Computed values

r²SCAN run on Ba3LaAgMn2O9 (P321) finished: calculated bandgap = 1.83 eV
TASK run on Y2AsN3 (Cm) finished: calculated bandgap = 0.92 eV
HSE06 run on SiBCP (P3m1) finished: calculated bandgap = 1.48 eV
HSE06 run on TlBaLaSi3O9 (P-1) finished: calculated bandgap = 4.94 eV
r2SCAN+rVV10 run on BaSbO3 (R-3) finished: calculated bandgap = 1.00 eV; vs experiment: BaSbO3 (breathing-distorted cubic perovskite, Fm-3m): smallest direct gap 2.54 eV (powder, 300 K, diffuse reflectance spectroscopy)
HSE06 run on CsLa2Ag3Te5 (Cmcm) finished: calculated bandgap = 1.81 eV
r²SCAN run on antifluorite Be2Si, NSP calculation finished: calculated bandgap = 0.00 eV
HSE06 run on Na2MgH4 (I4/mmm) finished: calculated bandgap = 4.53 eV
r²SCAN run on CrRh3 (P6_3/mmc) finished: calculated bandgap = 0.00 eV
HSE06 run on Ca6GeO8 (Fm-3m) finished: calculated bandgap = 4.37 eV
HSEsol run on Ga3P4H3 (Cmc2_1) finished: calculated bandgap = 2.39 eV
HSE06 run on ZnAl2GeN4 (I-42m) finished: calculated bandgap = 4.23 eV